{"compound": "Nb₃Co₂Cu", "space_group": "P4/mmm, No. 123", "method": "LDA", "average volume per atom [Å³/atom]": 13.7}
{"compound": "Zr₃NiO", "space_group": "Cmcm, No. 63", "method": "PBEsol", "average volume per atom [Å³/atom]": 15.6}
{"compound": "Ga₂Te₃", "space_group": "I4₁md, No. 109", "method": "SevenNet-l3i5 (machine-learned potential)", "average volume per atom [Å³/atom]": 36.7}
{"compound": "Cd₆S₂SeTe₃", "space_group": "Cm, No. 8", "system": "biaxially strained by -2% in the (001) plane", "method": "r2SCAN", "average volume per atom [Å³/atom]": 30.2}
{"compound": "Cs₃SO₄F", "space_group": "I4/mcm, No. 140", "method": "PBEsol", "average volume per atom [Å³/atom]": 20.7}
{"compound": "Ge2SnTe4", "space_group": "C2/m", "system": "-1.6% biaxial strain in the (001) plane", "method": "PET-MAD-S 1.6 (machine-learned potential)", "average volume per atom [Å³/atom]": 30.1}
{"compound": "C₆Cl₂N₂S₄", "space_group": "P2₁/c, No. 14", "system": "under 8 GPa pressure", "method": "rVV10", "average volume per atom [Å³/atom]": 13.3, "measured": "C6Cl2N2S4 (P21/c) at ambient pressure: volume 16.90 Å³/atom (293 K, diffraction)"}
{"compound": "C6H12", "space_group": "P21/c", "system": "at 3 GPa", "method": "rVV10", "average volume per atom [Å³/atom]": 6.3, "measured": "C6H12 (P21/c) at ambient pressure: volume 8.02 Å³/atom (110 K, diffraction)"}